ferroelectric lithium tantalate in R3c, #161 by DD-RSH-CAM → calculated largest energy gap near the Fermi level 6.137 eV, calculated occupied-unoccupied gap 6.137 eV [measured: band gap 4.5 eV (UV absorption edge)]
rhombohedral barium bismuthate (BaBiO3) in R3, #146, neutral v_Ba defect (site 2 of 2), periodic cell with 30 atoms by PBEsol+D3(BJ) → calculated largest energy gap near the Fermi level 1.525 eV, calculated occupied-unoccupied gap 0.000 eV
monoclinic SrBi2O4 in C2/m, #12 by HSE06+D3(BJ) → calculated largest energy gap near the Fermi level 3.970 eV, calculated occupied-unoccupied gap 3.970 eV
monoclinic Hg2Zn2S3Se in Cm, #8 by optPBE-vdW → calculated largest energy gap near the Fermi level 0.376 eV, calculated occupied-unoccupied gap 0.376 eV
monoclinic Ba2LuInSe5 in P2_1, #4, neutral v_In defect, periodic cell with 36 atoms by HISS (remark: doubtful) → calculated largest energy gap near the Fermi level 1.540 eV
SnS2 in Fd-3m, Ge substituting for Sn, 1 in 16 by HSE06 hybrid DFT → calculated largest energy gap near the Fermi level 2.015 eV, calculated occupied-unoccupied gap 2.015 eV [measured: SnS2 (P-3m1): band gap 2.1 eV (n-type)]
orthorhombic HfTiGe2O8 in Imm2, #44 by DFT (PBEsol) → calculated largest energy gap near the Fermi level 1.599 eV, calculated occupied-unoccupied gap 1.599 eV
tetragonal BeAg2SnSe4 in I-4, #82, Cl_Se defect, substituted fraction x = 1/16 by DD-RSH-CAM → calculated largest energy gap near the Fermi level 0.834 eV, calculated occupied-unoccupied gap 0.834 eV, total spin magnetic moment of the cell 1 μB, largest on-site spin moment 0.207 μB